First-principles data

Compound & Symmetry & System & observed & Method & Result \\
\hline
SnPtSSe$_{3}$ & - & freestanding sheet & - & r²SCAN & lattice constant a 3.729 Å; lattice constant b 6.437 Å; mean distance to the nearest neighbour 2.499 Å; height between the outermost atoms 3.051 Å; mean distance from Pt to its 6 nearest neighbours 2.490 Å; mean distance from Sn to its 6 nearest neighbours 2.671 Å \\
orthorhombic aluminium arsenide & No. 44 & with -1.6% equibiaxial strain applied parallel to (110) & - & PBEsol & lattice constant a 3.950 Å; lattice constant b 4.064 Å; lattice constant c 5.586 Å \\
hexagonal InGa$_{2}$N$_{3}$ & No. 186 & Ti at the In position ($\mathrm{Ti_{In}}$), 1 in every 6 substituted & - & PBEsol & lattice constant a 3.279 Å; lattice constant c 16.20 Å; mean distance from the doped site to its 4 nearest neighbours 1.926 Å; change in volume per atom -0.831 % \\
orthorhombic MgCdHg$_{2}$Se$_{4}$ & No. 25 & As at the Se position ($\mathrm{As_{Se}}$) (next to 2 Cd and 2 Hg), 1 in every 16 substituted & - & r²SCAN & lattice constant a 4.322 Å; lattice constant b 8.659 Å; lattice constant c 6.092 Å; mean distance from the doped site to its 4 nearest neighbours 2.572 Å; change in volume per atom -0.206 % \\
cubic Li$_{2}$AgSn & No. 225 & Cd at the Sn position ($\mathrm{Cd_{Sn}}$), 1 in every 8 substituted & - & LDA & lattice constant a 6.305 Å; mean distance from the doped site to its 8 nearest neighbours 2.726 Å; change in volume per atom -0.330 % \\
orthorhombic Si$_{8}$CGe$_{7}$ & No. 38 & As at the Ge position ($\mathrm{As_{Ge}}$) (site 2 of 4), x_As = 14.3% & - & r²SCAN & lattice constant a 3.888 Å; lattice constant b 15.17 Å; lattice constant c 10.62 Å; mean distance from the doped site to its 4 nearest neighbours 2.394 Å; change in volume per atom -0.263 % \\
InGa5PSb5 & Pmm2 & - & - & PBEsol & lattice constant a 4.290 Å; lattice constant b 4.296 Å; lattice constant c 18.21 Å \\
tungsten(IV) telluride & - & Mo at the W position ($\mathrm{Mo_{W}}$) in a sheet, 1 in every 12 substituted & - & PBEsol & lattice constant a 3.488 Å; height between the outermost atoms 3.622 Å; mean distance from the doped site to its 6 nearest neighbours 2.702 Å; change in area per atom -0.008 % \\
monoclinic MgCdZn$_{2}$O$_{4}$ & No. 6 & - & - & PBE & lattice constant a 5.440 Å; lattice constant b 3.361 Å; lattice constant c 5.868 Å \\
B2 ruthenium monoaluminide & - & As at the Al position ($\mathrm{As_{Al}}$), 1 in every 16 substituted & - & r²SCAN & lattice constant a 2.983 Å; mean distance from the doped site to its 8 nearest neighbours 2.534 Å; change in volume per atom 0.030 % \\
trigonal GeSiC & No. 156 & - & - & PBEsol & lattice constant a 3.304 Å; lattice constant c 8.743 Å; density 4.529 g/cm³; mean distance to the nearest neighbour 2.004 Å; shortest distance between two atoms 1.879 Å \\
Tl3AsSe3 & R3m & - & a = 9.87, c = 7.094 Å (single crystal, single-crystal X-ray diffraction), density = 7.83 g/cm³ & r²SCAN & lattice constant a 10.06 Å; lattice constant c 7.214 Å; density 7.290 g/cm³; mean distance to the nearest neighbour 2.732 Å; mean distance from Se to its nearest neighbour 2.403 Å \\
Ruddlesden-Popper barium orthoplumbate & - & - & a = 4.296, c = 13.3 Å (diffraction), density = 7.34 g/cm³ (tetragonal) & PBEsol & lattice constant a 4.311 Å; lattice constant c 13.21 Å; density 7.383 g/cm³; mean distance to the nearest neighbour 2.267 Å; shortest distance between two atoms 2.153 Å \\
monoclinic Hf$_{5}$C$_{2}$N$_{3}$ & No. 12 & O at the N position ($\mathrm{O_{N}}$) (site 2 of 2), 1 in every 9 substituted & - & PBE & lattice constant a 5.625 Å; lattice constant b 3.246 Å; lattice constant c 13.35 Å; mean distance from the doped site to its 6 nearest neighbours 2.378 Å; change in volume per atom 0.221 % \\
ceria (CeO2) & Fm-3m & La substituting for Ce, 1 in 8 & - & PBE & lattice constant a 5.497 Å; mean distance from the doped site to its 8 nearest neighbours 2.468 Å; change in volume per atom 1.849 % \\
tetragonal ZnGeSb$_{2}$ & No. 115 & - & - & PBE & lattice constant a 4.327 Å; lattice constant c 5.521 Å \\